1. KVCl$_{6}$ [F-43m]: r²SCAN calculated E$_{g}$ 0.9 eV
2. CdSe [P4$_{2}$/mnm]: Stillinger-Weber (force field) average volume per atom 30 Å^3/atom; vs expt.: CdSe (P63mc): volume 28.05 Å³/atom (diffraction)
3. Rb$_{2}$Pt [Fm-3m]: PBEsol (remark: doubtful) harmonic average of the effective mass of holes over crystal directions 5.244 m0
4. Sc$_{2}$NiP [Amm2]: PET-OMat-S (machine-learned potential) frequency of the lowest Γ-point optical mode (negative values denote imaginary frequencies) 158.0 cm^-1
5. CaMg$_{5}$As$_{4}$ [P-3m1]: r²SCAN calculated direct gap E$_{g}$,dir 1.922 eV
6. Ba$_{4}$PTe$_{2}$I [I4/mmm]: r²SCAN (remark: without LO-TO splitting) ω$_{max}$(Γ) 229 cm^-1
7. stannite Cu$_{2}$HgGeTe$_{4}$ [I-42m]: PBEsol frequency of the lowest Γ-point optical mode (negative values denote imaginary frequencies) 35.88 cm^-1, orientation-averaged phonon thermal conductivity at 300 K 3.251 W/(m·K), lattice thermal conductivity κ$_{⊥}$ (normal to c) at 300 K 3.541 W/(m·K), c-axis lattice thermal conductivity at 300 K 2.671 W/(m·K), average κ$_{L}$ at 300 K (isotopically pure) 3.287 W/(m·K)
8. TaCuAl$_{2}$ [P4/mmm]: PBEsol compression modulus 153 GPa